{"formula": "Ba2Y4Se3S3", "sg": "C2/m", "xc": "TM", "density of electronic states g(E) within roughly 0.4 eV on either side of the Fermi level [states/eV per atom]": 0.409}
{"formula": "Cd₄OF₆", "sg": "P4₂/nmc", "case": "Cl dopant on a F site (site 1 of 2), 1 in 24", "xc": "r2SCAN+rVV10", "ΔE_sub [eV]": 2.68}
{"formula": "Sr2OTe", "sg": "Cmcm", "xc": "SevenNet-l3i5 (machine-learned potential)", "volume [Å3/atom]": 29.0}
{"formula": "RuCoGaGe", "sg": "F-43m", "xc": "PBEsol", "elastic tensor component C44 [GPa]": 44.75, "Poisson's ratio (Hill)": 0.383, "longitudinal sound velocity vl (polycrystalline) [km/s]": 5.337, "aggregate shear-wave velocity VS [km/s]": 2.327, "Debye temperature from elastic wave velocities [K]": 336.1}
{"formula": "Pb₄SSe₂Te", "sg": "R3m", "case": "Na dopant on a Pb site (next to 3 Se and 3 Te), 1 in 16", "xc": "PBEsol", "ΔE_sub [eV]": -0.44}
{"formula": "In₈Au₂Ir₂Ca₃Sr", "sg": "Cm", "xc": "PBEsol", "density of electronic states g(E) within roughly 0.4 eV on either side of the Fermi level [states/eV per atom]": 0.455, "excess enthalpy over a mechanical mixture of Amm2 Sr₂IrAuIn₄ and Amm2 Ca₂IrAuIn₄ [meV atom⁻¹]": -0.518}
{"formula": "wurtzite gallium monophosphide", "sg": "P6₃mc", "case": "Ni dopant on a Ga site, 1 in 18", "measured": "GaP (P63mc): band gap 2.19 eV (nanostructure, film, 10 K, photoluminescence excitation)", "xc": "r2SCAN", "remark": "doubtful: the moment doesn't fit the electron count, so bands are partly filled on this k-mesh", "calculated largest gap near EF [eV]": 1.122, "calculated gap between the highest occupied and lowest unoccupied levels [eV]": 0.000}
{"formula": "CoTiSi", "sg": "P6̄2m", "case": "Bi dopant on a Co site, 1 in 9", "xc": "PBEsol", "ΔE_sub [eV]": 3.82}
{"formula": "W₂CuSrO₈", "sg": "P1̄", "case": "La dopant on a Sr site, 1 in 4", "xc": "revM11", "remark": "doubtful", "calculated largest gap near EF [eV]": 5.806, "calculated gap between the highest occupied and lowest unoccupied levels [eV]": 5.806}
{"formula": "RuMo₂Nb₃", "sg": "Cmmm", "case": "(010) surface, 20.2 Å film", "xc": "r2SCAN", "density of electronic states g(E) within roughly 0.2 eV on either side of the Fermi level [states/eV per atom]": 0.649}
{"formula": "Ba2SnTeS6", "sg": "Pmn21", "xc": "HSEsol", "remark": "doubtful: the result may have an error that comes from the set-up or the analysis", "median of the optical transition energies [eV]": 4.505}
{"formula": "AlCuLaSi₂", "sg": "I4̄m2", "case": "(100) surface, 4.1 Å film", "xc": "r2SCAN", "electron work function [eV]": 3.85}
{"formula": "PtRhLa₄Te₂", "sg": "P2/m", "case": "neutral antisite Rh on the Te sublattice (site 1 of 2), 32-atom cell", "xc": "r2SCAN", "density of electronic states g(E) within roughly 0.4 eV on either side of the Fermi level [states/eV per atom]": 0.605}
{"formula": "HNiOF", "sg": "R3m", "case": "neutral Ni monovacancy, 28-atom cell", "xc": "r2SCAN", "mean radial shift ⟨Δr⟩ of the defect's first neighbours (negative if inward) [Å]": 0.191, "maximum host-atom displacement [Å]": 0.292}
{"formula": "Hf4SnSe9Te", "sg": "Cm", "case": "sheet, 2 layers", "xc": "rVV10", "energy of cleavage [J m-2]": 0.39}
{"formula": "YRhGe", "sg": "Pnma", "case": "(110) surface, 9.1 Å film", "xc": "r2SCAN+SOC", "electron work function [eV]": 3.60}
{"formula": "MnCoPtNi6", "sg": "Cm", "xc": "BEEF-vdW", "magnetic moment per atom [μB/atom]": 1.01}
{"formula": "Mg2CrMn3S8", "sg": "R-3m", "case": "As substituting for S (next to 1 Mg and 3 Mn), 1 in 16", "xc": "r2SCAN-L", "density of electronic states g(E) within roughly 0.4 eV on either side of the Fermi level [states/eV per atom]": 0.318, "spin polarisation near the Fermi level [%]": 95.07, "total spin moment ms of the cell [μB]": 29, "highest spin moment of any atom [μB]": 3.892}
{"formula": "NbSc₂B₆", "sg": "P6/mmm", "xc": "PBEsol", "density of electronic states g(E) within roughly 0.4 eV on either side of the Fermi level [states/eV per atom]": 0.186}
{"formula": "BiAgSr₂", "sg": "Fm3̄m", "case": "(110) surface, 11.2 Å film", "xc": "r2SCAN+D4", "calculated lowest direct band-gap energy E_dir [eV]": 0.425}
{"formula": "Hf₆N₂O", "sg": "P3̄1m", "case": "Se dopant on a N site, 1 in 6", "xc": "vdW-DF3-opt1", "density of electronic states g(E) within roughly 0.4 eV on either side of the Fermi level [states/eV per atom]": 0.620}
{"formula": "Al₃GaPt₄Sr₂", "sg": "C222", "case": "Ba dopant on a Sr site, 1 in 6", "xc": "r2SCAN", "ΔE_sub [eV]": 0.53}
{"formula": "Al₅In₃P₈", "sg": "R3m", "case": "Ti dopant on an Al site (site 4 of 5), 1 in 20", "xc": "HSE06", "remark": "doubtful", "calculated largest gap near EF [eV]": 0.866, "calculated gap between the highest occupied and lowest unoccupied levels [eV]": 0.866}
{"formula": "Mo3IrPt2", "sg": "P2/m", "case": "(100) surface, 14.6 Å film", "xc": "MACE-MPA-0 (machine-learned potential)", "E_surf [J m-2]": 2.37}